Simulation summary

According to rev-vdW-DF2, Sn7Cs7SbSe12 (R3, No. 146) has an energy of formation of -0.73 eV/atom. At the r2SCAN+U level, Mo2Si2O7 (P21/c) shows a shear modulus of 77 GPa and a Young's modulus of 199 GPa. At the r2SCAN+rVV10 level, ScSiBi4 (Cmcm, No. 63) shows a density of 8.48 g/cm³, an energy above competing phases of 138 meV/atom, a cohesive energy of 3.36 eV/atom and a states at Fermi level of 0.51 per eV per atom. According to DFT (r2SCAN), Hf2GaO4 (P21/m, No. 11) has a volume of 12.8 Å³/atom. At the DFT (r2SCAN) level, PaThAcO6 (Imm2, No. 44) shows a density of 9.83 g/cm³ and a cohesive energy of 7.65 eV/atom. According to DFT (r2SCAN), Zr2Sr3O7 (I4/mmm, No. 139) has an energy of formation of -3.45 eV/atom. According to r2SCAN+rVV10, the (101) surface of Cs2Ba3Bi4 (Pnma) has a surface energy of 0.46 J/m2. According to hybrid DFT (HSE06), Pa2RbCsTe6 (Fm-3m, No. 225) has a computed least direct gap of 0.82 eV. According to DFT (r2SCAN), Co7NiSi16 (Fm-3m) has a volume of 12.5 Å³/atom. According to DFT (r2SCAN), zinc molybdenum oxide (ZnMoO4) (I-4, No. 82) (ISPIN = 1) has an energy of formation of -1.94 eV/atom. When ZnMoO4 (P-1) is measured, the formation enthalpy is -1139.7 kJ/mol. At the DFT (r2SCAN) level, NbP (P-6m2) shows an energy of formation of -1.10 eV/atom. According to r2SCAN+U, CoLiBr2F (C2/m, No. 12) has an energy of formation of -1.67 eV/atom. At the DFT (r2SCAN) level, NiLa2SrTe5 (P21/m, No. 11) shows a volume of 31.0 Å³/atom. At the DFT (r2SCAN) level, TiMnN (P4/mmm, No. 123) shows a density of 5.70 g/cm³, an energy above competing phases of 63 meV/atom, a cohesive energy of 5.47 eV/atom and a states at Fermi level of 0.37 per eV per atom. At the DFT (r2SCAN) level, ZnSr2I6 (P21/c, No. 14) shows a net moment of 0.00 μB/atom. At the r2SCAN+rVV10 level, Tm2GeTe4 (P2/c) (remark: 4f levels left out) shows a computed band gap of 0.88 eV. At the DFT (r2SCAN) level, OsFeY (Imma, No. 74) shows a density of 10.67 g/cm³, a cohesive energy of 5.87 eV/atom and a states at Fermi level of 0.50 per eV per atom. At the DFT (r2SCAN) level, the (110) surface plane of ruthenia (RuO2) (Pbcn, No. 60) shows an ionization energy of 6.16 eV. According to DFT (r2SCAN), FeMoC (Fdd2, No. 43) has a volume of 11.4 Å³/atom. At the DFT (r2SCAN) level, Ti5NdSb (P21/m, No. 11) shows a density of 5.55 g/cm³, an energy above competing phases of 63 meV/atom and a states at Fermi level of 0.76 per eV per atom. According to DFT (r2SCAN), Ru2Ti (P21/m, No. 11) has a volume of 14.2 Å³/atom. According to DFT (r2SCAN), Be2MgN2 (P-4m2, No. 115) has a net moment of 0.00 μB/atom. According to r2SCAN+U, FeCdMg2Sb8O24 (Pmmm, No. 47) has a largest atomic moment of 3.49 μB, a magnetisation of 0.00 T and a lead of parallel spins over the best other order of -5 meV per magnetic atom. At the DFT (r2SCAN) level, In2Mg4O7 (P-1, No. 2) shows a density of 5.19 g/cm³ and a cohesive energy of 4.90 eV/atom. According to r2SCAN+rVV10, GeIrF8 (P-31m, No. 162) has a largest atomic moment of 1.20 μB, a magnetisation of 0.00 T and a lead of parallel spins over the best other order of -7 meV per magnetic atom. According to DFT (r2SCAN), TiMgLaN3 (Cc, No. 9) has a volume of 12.9 Å³/atom. According to DFT (r2SCAN), zinc metasilicate (ZnSiO3) (R-3, No. 148) has a volume of 15.5 Å³/atom. Experimentally, ZnSiO3 (C2/c) has a volume of 11.05 Å³/atom (diffraction). According to hybrid DFT (HSE06), Al2CaK4H12 (R-3m, No. 166) has a computed band gap of 4.00 eV. According to AFQMC on cohesion (with the RPA's size correction), zirconium(IV) silicate (ZrSiO4) (I41/amd, No. 141) has a cohesive energy by AFQMC of 7.12 eV per atom and a share of the cohesive energy that comes from correlation of 30 %. According to DFT (r2SCAN), cubic perovskite barium iridium trioxide has a net moment of 0.00 μB/atom. In the lab, BaIrO3 (9R, C2/m) shows a saturation moment per atom of 0.006 μB (single crystal, weak ferromagnetism, approximate, below Tc). According to DFT (r2SCAN), NbAlMg2O6 (R3, No. 146) has an energy of formation of -3.05 eV/atom. According to r2SCAN+U, Fe8ZnCu3O16 (P1, No. 1) has a largest atomic moment of 3.97 μB, a magnetisation of 0.90 T and a lead of parallel spins over the best other order of -107 meV per magnetic atom.